DFT results

Within DFT (PBEsol), monoclinic HgBeZn2S2Se2 [P2, No. 3] is found to have a computed direct band gap of 1.075 eV.
Within r²SCAN+SOC, Mg2Cd2HgSe5 [Imm2] is found to have a CBM effective mass of 0.14 m₀.
Within r²SCAN+rVV10, tetragonal HfZr2Zn3 [P4/mmm, No. 123] is found to have a V/N of 17.9 Å^3/atom.
Within SevenNet-0 (machine-learned potential), monoclinic ZrAuGa [C2/m, No. 12] is found to have a V/N of 18.6 Å^3/atom.
tetragonal Li2CdSiSe4 [I-4, No. 82] was studied in PBEsol+D3(BJ), where its computed direct band gap equals 2.416 eV.
monoclinic yttrium orthoniobate [P2/c, No. 13] was studied in revTPSS, where its computed bandgap equals 3.61 eV. As measured, YNbO4 (monoclinic fergusonite, C2/c) has a band gap of 4.55 eV (powder, UV-vis diffuse reflectance).
Within DFT (PBEsol), rhombohedral LuGaO3 [R32, No. 155] (remark: without LO-TO splitting) is found to have a top zone-centre optical mode of 624 cm-1.
cubic Cu3SbSe4 [P-43m, No. 215] was studied in DFT (PBEsol), where its V/N equals 22.2 Å^3/atom. When Cu3SbSe4 (I-42m) is measured, the volume is 22.59 Å³/atom (diffraction).
Within DFT (PBEsol), tetragonal Ba4Si3O10 [I4/mmm, No. 139] is found to have a single-crystal elastic constant C33 of 191.7 GPa, a single-crystal elastic constant C44 of 55.53 GPa, a Poisson's ratio (Voigt–Reuss–Hill average) of 0.279, an aggregate compressional wave velocity V_P of 5.957 km/s, a shear sound speed (polycrystalline) of 3.301 km/s and a θ_D from the mean sound velocity of 478.7 K.
rhombohedral CoPtGe2Si2 [R-3m, No. 166] was studied in PET-OMat-S (machine-learned potential), where its G_H equals 32.10 GPa, its Hill-averaged Young's modulus equals 88.85 GPa, its single-crystal elastic constant C11 equals 168.2 GPa, its single-crystal elastic constant C12 equals 100.1 GPa, its single-crystal elastic constant C13 equals 110.9 GPa and its single-crystal elastic constant C33 equals 169.2 GPa.
Within MS-PBEl, cubic zinc fluorotitanate [Fm-3m, No. 225] (+1.5% biaxial strain in the (001) plane) is found to have a V/N of 15.5 Å^3/atom.
Within r²SCAN+rVV10, tetragonal NbAlN2 [I41/amd, No. 141] is found to have a V/N of 9.7 Å^3/atom.